Lattice constant c, by material and method

Ba2FeMoO6 (I4/mmm). Experiment gives 8.069 Å (tetragonal double perovskite, 290 K, neutron diffraction). Calculations give 8.034 Å with DFT-PBEsol.

CsK2ScP2O8 (P-3m1). Experiment gives 7.916 Å (293 K, diffraction) and 7.916 Å (glaserite type). Calculations give 7.86 Å with DFT-r2SCAN and 7.981 Å with DFT-HSE06.

1T-ZrS2. In the lab it is 5.86 Å (CdI2 type (C6)), 5.813 Å (1T layered, single crystal, X-ray diffraction), 5.862 Å (hexagonal) and 5.815 Å. Calculations give 6.758 Å with DFT-PBE, 5.886 Å with DFT-PBEsol, 5.997 Å with HSEsol, 5.839 Å with r2SCAN+D3(BJ), 6.551 Å with DFT-HSE06, 5.653 Å with DFT (LDA), 6.1 Å with DFT-r2SCAN and 6.619 Å with PBE0.

PdBi (P63/mmc). Measurements give 5.69 Å (sobolevskite). Calculations give 5.741 Å with DFT-r2SCAN, 5.744 Å with DFT-PBE and 5.617 Å with DFT-PBEsol.

Gd2CuO4 (I4/mmm). In the lab it is 11.85 Å (tetragonal), 11.878 Å (diffraction) and 11.8 Å (diffraction). Calculations give 11.81 Å with r2SCAN0, 11.78 Å with DFT-PBEsol, 11.79 Å with revPBE+D3, 11.86 Å with DFT-r2SCAN, 11.68 Å with HSE06+D3, 11.86 Å with PBE0, 11.86 Å with DFT-HSE06 and 11.65 Å with DFT (LDA).

layered perovskite Rb2NiF4. In the lab it is 13.71 Å (tetragonal, X-ray powder diffraction). Calculations give 13.6 Å with DFT-PBEsol and 13.69 Å with DFT-r2SCAN.

RbIO3 (R3m). In the lab it is 7.854 Å. Calculations give 7.874 Å with DFT-r2SCAN, 7.97 Å with DFT-HSE06, 8.207 Å with DFT-PBE and 7.794 Å with DFT-PBEsol.

ThOs2Si2 (I4/mmm). Experiment gives 9.81 Å. Calculations give 9.757 Å with DFT-r2SCAN.

EuAl2Si2 (P-3m1). Experiment gives 7.259 Å (293 K, diffraction), 7.249 Å (single crystal, 298 K, single-crystal X-ray diffraction) and 7.252 Å (295 K, powder X-ray diffraction). Calculations give 6.856 Å with DFT-PBEsol and 7.002 Å with DFT-PBE.

otavite (CdCO3). In the lab it is 16.296 Å (X-ray powder diffraction) and 16.295 Å (powder XRD). Calculations give 16.48 Å with PBE0, 16.29 Å with r2SCANh, 16.63 Å with DFT-PBE, 16.29 Å with DFT-r2SCAN, 16.27 Å with r2SCAN0, 16.5 Å with DFT-HSE06, 16.14 Å with vdW-DF-cx and 16.18 Å with DFT-PBEsol.

CaBe2N2 (I4/mcm). Experiment gives 6.88 Å (diffraction). Calculations give 6.856 Å with DFT-HSE06, 6.741 Å with DFT-PBEsol and 6.843 Å with DFT-r2SCAN.

Hg2GeSe4 (I-4). Experiment gives 11.32 Å (tetragonal, low-temperature modification), 11.28 Å (tetragonal, low-temperature modification), 11.258 Å (low-temperature tetragonal, 298 K) and 11.269 Å (tetragonal, low-temperature modification). Calculations give 11.48 Å with DFT-r2SCAN and 11.09 Å with DFT (LDA).